Cs2HfF6 (P-3m1) by HSE06+D3 => calculated minimum vertical gap between the valence and conduction bands 9.61 eV
mixed-valence perovskite AuCsI<sub>3</sub> by optB88-vdW => calculated minimum vertical gap between the valence and conduction bands 0.43 eV [experimental value: band gap = 1.31 eV]
Bi<sub>4</sub>Pb<sub>7</sub>Se<sub>13</sub> (C2/m) by PBEsol => calculated minimum vertical gap between the valence and conduction bands 0.42 eV [experimental value: optical gap = 0.23 eV (at an unstated temperature, by diffuse reflectance)]
erbium trichloride (C2/m) by r²SCANh (remark: 4f levels left out) => calculated minimum vertical gap between the valence and conduction bands 6.34 eV
In<sub>2</sub>Li<sub>2</sub>GeSe<sub>6</sub> (Cc), at the r2SCAN+rVV10 geometry by HISS => calculated minimum vertical gap between the valence and conduction bands 2.48 eV [experimental value: band gap = 2.3 eV (powder)]
potassium triborate (P2<sub>1</sub>/c) by PBE => calculated minimum vertical gap between the valence and conduction bands 5.22 eV
caesium iodate (R3m), single point on the r2SCAN geometry by B3LYP => calculated minimum vertical gap between the valence and conduction bands 4.69 eV [experimental value: band gap = 4.2 eV (powder)]
tin niobate (C2/c) by AM05 => calculated minimum vertical gap between the valence and conduction bands 1.86 eV
bowieite (dirhodium trisulfide) by PBE0 => calculated minimum vertical gap between the valence and conduction bands 1.84 eV [experimental value: band gap = 0.8 eV (300 K, thermal activation)]
In<sub>3</sub>AgK<sub>2</sub>Se<sub>6</sub> (C2/c) by PBE0 => calculated minimum vertical gap between the valence and conduction bands 2.73 eV
VAlTe<sub>2</sub>O<sub>8</sub> (P2<sub>1</sub>/c), at the r2SCAN+rVV10 geometry by r²SCAN0 => calculated minimum vertical gap between the valence and conduction bands 4.90 eV [experimental value: band gap = 2.9 eV (UV-vis diffuse reflectance)]
disilver tungstate (Pnn2), single point on the r2SCAN geometry by B3LYP => calculated minimum vertical gap between the valence and conduction bands 3.27 eV [experimental value: optical gap = 3.22 eV (at an unstated temperature, on a commercial sample)]
perovskite BaZrS3 (Pnma) by MS2 => calculated minimum vertical gap between the valence and conduction bands 1.36 eV [experimental value: band gap = 1.92 eV (single crystal, 295 K, band-to-band photoluminescence)]
tetragonal strontium acetylide by HSE06 => calculated minimum vertical gap between the valence and conduction bands 3.81 eV
monoclinic germanium monophosphide, at the r2SCAN+rVV10 geometry by r²SCANh => calculated minimum vertical gap between the valence and conduction bands 1.41 eV [experimental value: band gap = 0.9 eV]
chalcopyrite cadmium germanium diphosphide (I-42d), single point on the r2SCAN geometry by CAM-B3LYP => calculated minimum vertical gap between the valence and conduction bands 4.04 eV [experimental value: band gap = 1.8 eV]
gallium monoarsenide, single point on the r2SCAN geometry by PBE0 => calculated minimum vertical gap between the valence and conduction bands 1.93 eV [experimental value: band gap = 1.35 eV (ZnS type, 298 K)]
fluorapatite (pentacalcium fluoride triphosphate) by r²SCAN+rVV10 => calculated minimum vertical gap between the valence and conduction bands 6.44 eV
CaV2O6 (C2/m) by r²SCANh => calculated minimum vertical gap between the valence and conduction bands 4.23 eV
Hg<sub>3</sub>Tl<sub>2</sub>Se<sub>4</sub> (C2/c) by HSE06, corrected for spin-orbit coupling => calculated minimum vertical gap between the valence and conduction bands 2.19 eV [experimental value: optical gap = 1.57 eV (at an unstated temperature)]
GaGd<sub>4</sub>SbS<sub>9</sub> (Aea2) by PBE0 => calculated minimum vertical gap between the valence and conduction bands 3.87 eV [experimental value: band gap = 2.41 eV (orthorhombic)]
c-trizirconium tetranitride (I-43d) by HSEsol => calculated minimum vertical gap between the valence and conduction bands 1.54 eV [experimental value: band gap = 1.6 eV (cubic Th3P4 type, direct; spectroscopy combined with theory, soft X-ray spectroscopy)]
spinel tritin tetranitride, single point on the r2SCAN geometry by DD-RSH-CAM with spin-orbit coupling => calculated minimum vertical gap between the valence and conduction bands 1.66 eV [experimental value: band gap = 1.55 eV (γ, spinel)]
Pb3BiV3O12 (Cc) by rVV10 => calculated minimum vertical gap between the valence and conduction bands 2.64 eV